Simulation summary

DFT (r2SCAN) gives O12PtS4Zn15 in Cm a formation energy per atom of -1.31 eV/atom.

hybrid DFT (HSE06) predicts that GaN2Sc3 in P63/mmc has a calculated Eg of 0.00 eV.

DFT (r2SCAN) gives koechlinite (Bi2MoO6) a volume of 13.9 Å³ per atom. Experimentally, Bi2MoO6 (Pca21) has a volume of 13.59 Å³/atom (diffraction).

DFT (r2SCAN) gives wurtz-stannite CdCu2S4Sn a volume of 21.2 Å³ per atom.

r2SCAN+rVV10 predicts that the (211) surface of Nd3Au3Sb4 in I-43d has a γ_surf of 1.16 J/m2.

DFT (r2SCAN) gives NaTlBaO3 in C2/c a bulk modulus K of 76 GPa.

DFT (r2SCAN) gives Rb2SiTe5 in I4/mcm a net spin moment of 0.00 μ_B/atom.

an optimally tuned hybrid (PBE-based) predicts that MoO12Sc6 in R-3 has a tuned percentage of short-range HF exchange of 26.2 % and a mean-square spread of the Wannier orbital chosen for optimal tuning of 1.11 Å².

DFT (r2SCAN) predicts that a Ga3Ni2Sr3(0 1 0) slab in Cmcm has an adsorption energy of the undissociated H2O molecule with the r²SCAN meta-GGA of -0.95 eV.

DFT (r2SCAN) gives Lu2ReC2 in Pnma a calculated Eg of 0.00 eV.

DFT (r2SCAN) predicts that Si in Ia-3 has a formation energy per atom of 0.19 eV/atom.

DFT (r2SCAN) gives Ba2Ir3O8 in R-3m a volume of 15.3 Å³ per atom.

DD-r2SCANH with spin-orbit coupling predicts that monoclinic InO4Ta has a calculated Eg of 6.24 eV.

r2SCAN, harmonic predicts that scheelite-type AsBiO4 has a r2SCAN frequency of the lowest optical mode at Γ (negative values denote imaginary frequencies) of 77 cm-1, a r2SCAN wavenumber of the highest optical mode at Γ excluding the non-analytical term of 808 cm-1, a r2SCAN frequency of the softest cell-doubling mode (imaginary shown as negative) of 43 cm-1, a r2SCAN most negative phonon frequency (0 if no imaginary modes) of 0 cm-1, a phonon cutoff frequency from r2SCAN of 861 cm-1 and a mode-averaged phonon frequency ω_avg from the r2SCAN meta-GGA of 359 cm-1.

DFT (r2SCAN) gives F40In8Mg7Mo in P-1 (remark: the magnetic order is undecided) a net spin moment of 0.05 μ_B/atom.

hybrid DFT (HSE06) predicts that Ca2O4Ti in Pbam has a calculated Eg of 4.41 eV.